| formula | space group | experiment | functional | atomic volume [Å^3/atom] |
|---|---|---|---|---|
| LuCaCsF<sub>6</sub> | F-43m | - | r2SCAN meta-GGA | 19.1 |
| PbTlCdY | Pmmm | - | r2SCAN meta-GGA | 25.9 |
| La4BiO4(SO4)(OH)S2 | P21/c | - | r2SCAN meta-GGA | 16.4 |
| Na2PdCl6 | P-31m | - | r2SCAN+rVV10 | 23.0 |
| SbOI | P4/nmm | - | r2SCAN+D4 | 23.4 |
| Al<sub>2</sub>Cr<sub>3</sub>Si<sub>4</sub> | C2 | - | r2SCAN meta-GGA | 12.3 |
| LiBO<sub>2</sub> | C2 | LiBO2 (P21/c): volume 9.26 Å³/atom (diffraction) | r2SCAN+rVV10 | 7.9 |
| AgCs<sub>2</sub>GeCl<sub>5</sub> | C2/m | - | r2SCAN meta-GGA | 31.8 |
| antifluorite Na<sub>2</sub>Te | - | volume 32.60 Å³/atom (diffraction) | r2SCAN+rVV10 | 31.6 |
| InCsBr<sub>4</sub> | Pnma | - | r2SCAN+rVV10 | 39.4 |
| Bi<sub>2</sub>Cs<sub>2</sub>O<sub>5</sub> | P4/mmm | - | r2SCAN meta-GGA | 19.9 |
| BaGe<sub>5</sub> | Imma | volume 23.24 Å³/atom (293 K, diffraction) | r2SCAN meta-GGA | 23.8 |